{"formula": "orthorhombic Ga4AlB3As8", "sg": "Pmm2, orthorhombic", "xc": "PET-OMat-S (machine-learned potential)", "bulk modulus B [GPa]": 79}
{"formula": "orthorhombic TlKS", "sg": "Pnma, orthorhombic", "xc": "PET-OMat-S+D3(BJ) (machine-learned potential)", "bulk modulus B [GPa]": 14}
{"formula": "tetragonal TiSiP", "sg": "P4/nmm, tetragonal", "xc": "PBEsol", "bulk modulus B [GPa]": 150}
{"formula": "CsNa5As2", "sg": "Immm", "xc": "BEEF-vdW", "bulk modulus B [GPa]": 15}
{"formula": "monoclinic In2AlAs3", "sg": "Cm, monoclinic", "xc": "SevenNet-0 (machine-learned potential)", "bulk modulus B [GPa]": 49}
{"formula": "orthorhombic molybdenum diphosphide", "sg": "Cmc2_1, orthorhombic", "experimental value": "bulk modulus = 238 GPa (equation-of-state fit to compression data)", "xc": "SevenNet-l3i5 (machine-learned potential)", "bulk modulus B [GPa]": 167}
{"formula": "tetragonal CuCd2ScTe4", "sg": "I-42m, tetragonal", "case": "on the lattice of CuCd2GaTe4", "xc": "PET-MAD-S 1.6 (machine-learned potential)", "bulk modulus B [GPa]": 55}
{"formula": "hexagonal LaCuP", "sg": "P6_3/mmc, hexagonal", "xc": "PBEsol", "bulk modulus B [GPa]": 107}
{"formula": "rhombohedral AgCu2Al4", "sg": "R-3m, rhombohedral", "xc": "PET-OMat-S (machine-learned potential)", "bulk modulus B [GPa]": 81}
{"formula": "rhombohedral carbonyl sulfide", "sg": "R3m, rhombohedral", "xc": "r²SCAN+D3(BJ)", "bulk modulus B [GPa]": 7}
{"formula": "tetragonal CoPd2PtNi4", "sg": "P4/mmm, tetragonal", "xc": "SevenNet-l3i5 (machine-learned potential)", "bulk modulus B [GPa]": 205}
{"formula": "tetragonal TiZnPb2", "sg": "P4/mmm, tetragonal", "xc": "HSE03", "bulk modulus B [GPa]": 68}
{"formula": "trigonal Fe7SnAl4", "sg": "P-3m1, trigonal", "xc": "SevenNet-l3i5 (machine-learned potential)", "bulk modulus B [GPa]": 156}
{"formula": "tetragonal MoPd7", "sg": "I4/mmm, tetragonal", "xc": "MEAM (force field)", "bulk modulus B [GPa]": 208}
{"formula": "In5GaSb3As3", "sg": "Cm", "xc": "MACE-MPA-0 (machine-learned potential)", "bulk modulus B [GPa]": 45}
{"formula": "rhombohedral Ag2Cu3", "sg": "R-3m, rhombohedral", "case": "on the lattice of Rh2Cu3", "xc": "PBEsol", "bulk modulus B [GPa]": 230}
{"formula": "Ba4Zn2N2AsP", "sg": "Pm", "xc": "MACE-MPA-0+D3(BJ) (machine-learned potential)", "bulk modulus B [GPa]": 45}
{"formula": "cubic cesium hexafluorostannate", "sg": "Fm-3m, cubic", "xc": "PET-MAD-S 1.6 (machine-learned potential)", "bulk modulus B [GPa]": 18}
{"formula": "tetragonal Nb7Si", "sg": "I4/mmm, tetragonal", "xc": "MACE-MPA-0 (machine-learned potential)", "bulk modulus B [GPa]": 192}
{"formula": "cubic Mg2NiCu", "sg": "Fm-3m, cubic", "xc": "PBEsol", "bulk modulus B [GPa]": 87}
{"formula": "Co8Cu", "sg": "I4/mmm", "xc": "PBEsol", "bulk modulus B [GPa]": 231}
{"formula": "triclinic KCdFBrCl", "sg": "P1, triclinic", "xc": "PET-MAD-S 1.6 (machine-learned potential)", "bulk modulus B [GPa]": 15}
{"formula": "monoclinic CaWSe4", "sg": "P2/c, monoclinic", "xc": "PET-MAD-S 1.6 (machine-learned potential)", "bulk modulus B [GPa]": 47}
{"formula": "ScHOSe", "sg": "P21/m", "xc": "r2SCAN", "bulk modulus B [GPa]": 78}
{"formula": "hexagonal titanium diboride", "sg": "P6/mmm, hexagonal", "case": "on the lattice of CrB2", "experimental value": "unstrained TiB2 (hexagonal, P6/mmm): bulk modulus = 240 GPa (from single-crystal elastic constants)", "xc": "PET-OMat-S (machine-learned potential)", "bulk modulus B [GPa]": 394}
{"formula": "tetragonal FePtAl2", "sg": "P4/mmm, tetragonal", "xc": "SevenNet-0 (machine-learned potential)", "bulk modulus B [GPa]": 188}
{"formula": "Gd6TaO12", "sg": "R-3", "xc": "MACE-MPA-0 (machine-learned potential)", "bulk modulus B [GPa]": 146}
{"formula": "Ni4GeS4Se", "sg": "R3m", "xc": "PET-OMat-S (machine-learned potential)", "bulk modulus B [GPa]": 101}
{"formula": "rhombohedral bismuth antimonide", "sg": "R3m, rhombohedral", "xc": "PET-MAD-S 1.6 (machine-learned potential)", "bulk modulus B [GPa]": 31}
{"formula": "orthorhombic Rb4ZrTiAs4", "sg": "I222, orthorhombic", "xc": "PET-OMat-S (machine-learned potential)", "bulk modulus B [GPa]": 19}
{"formula": "tetragonal Ni2CuSn", "sg": "P4/mmm, tetragonal", "case": "on the lattice of Pd2CuSn", "xc": "PET-OMat-S (machine-learned potential)", "bulk modulus B [GPa]": 54}
{"formula": "cubic TiIrCoAl", "sg": "F-43m, cubic", "xc": "MACE-MPA-0 (machine-learned potential)", "bulk modulus B [GPa]": 213}